First-principles data

tantalum tungsten selenide (TaW3Se8) (Pmm2) by r2SCAN+D3(BJ) => volume 20.9 Å³ per atom
lutetium copper arsenide (LuCu2As2) (P-3m1) by DFT-r2SCAN => volume 18.0 Å³ per atom
ordered Rb1.5K0.5BePb (Pm) by PET-OMAD-S (machine-learned potential) => volume 35.7 Å³ per atom
silver copper chloride (AgCuCl6) (R-3), pressure: 4.5 GPa by GFN1-xTB (tight binding) => volume 19.6 Å³ per atom
Fe2CoNi9 (P4/mmm) by MEAM (force field) => volume 11.1 Å³ per atom
intermetallic PdCu (R-3m) by SCAN => volume 13.2 Å³ per atom [expt.: PdCu (Pm-3m): volume 13.34 Å³/atom (diffraction)]
intermetallic La3Cu2Sn4 (C2/m) by HISS => volume 26.5 Å³ per atom
ordered PbS0.25Se0.5Te0.25 (Imma), Imma ordered phase, 46% dissimilar pairs by PET-OMAD-S (machine-learned potential) => volume 29.1 Å³ per atom
intermetallic Ti2FeCo (P4/mmm) by EAM (force field) => volume 14.1 Å³ per atom
intermetallic CoNiAl6 (R3m) by SevenNet-0 (machine-learned potential) => volume 14.8 Å³ per atom
vanadium molybdenum silicide (VMo5Si2) (P-4m2) by DFT-r2SCAN => volume 14.3 Å³ per atom
spinel magnesium chromite by PET-OMat-S (machine-learned potential) (remark: not the ground state) => volume 10.9 Å³ per atom [expt.: volume 10.32 Å³/atom (293 K, diffraction)]
intermetallic MnFe3Ni12 (P4/mmm) by DFT-HSE06 => volume 11.3 Å³ per atom
La5As4Bi (I4/mmm), -2% strain applied along the [110] axis by DFT-r2SCAN => volume 30.7 Å³ per atom
intermetallic Y2Ir2Co (Immm), pressure: 5 GPa by N12 => volume 18.1 Å³ per atom
titanium gallium bromide (TiGaBr6) (R-3) by DFT-PBEsol => volume 25.9 Å³ per atom
CaGe4O9 (C2), biaxially strained by -1% in the (010) plane by DFT-PBEsol => volume 12.0 Å³ per atom
Zr2CrN (P63/mmc) by DFT-r2SCAN (remark: not the ground state) => volume 16.2 Å³ per atom
NbIrAgAl (P42/mmc) by PET-OMat-S (machine-learned potential) => volume 16.3 Å³ per atom
Nb3Co8Pt (P3m1), at 12 GPa by DFT-PBEsol => volume 11.5 Å³ per atom
stannite Cu2HgSnSe4, biaxially strained by -1% in the (001) plane by PET-OMat-S (machine-learned potential) => volume 25.3 Å³ per atom [expt.: unstrained Cu2HgSnSe4 (I-42m): volume 24.25 Å³/atom (diffraction)]
epsilon-niobium nitride (P6_3/mmc), pressure: 6 GPa by TM => volume 10.6 Å³ per atom [expt.: NbN (Fm-3m) at ambient pressure: volume 10.57 Å³/atom (diffraction)]
niobium diphosphide (C2/m), biaxially strained by -3% in the (010) plane by DFT-HSE06 => volume 15.1 Å³ per atom
intermetallic PdAu2 (C2/m) by DFT-PBEsol => volume 16.1 Å³ per atom